Calculated properties

GGA-PBE predicts that Li3N (space group P6/mmm) (remark: doubtful) has a static relative permittivity of 11.0. In experiments on it, the static permittivity is 6 (along c, infrared reflectivity).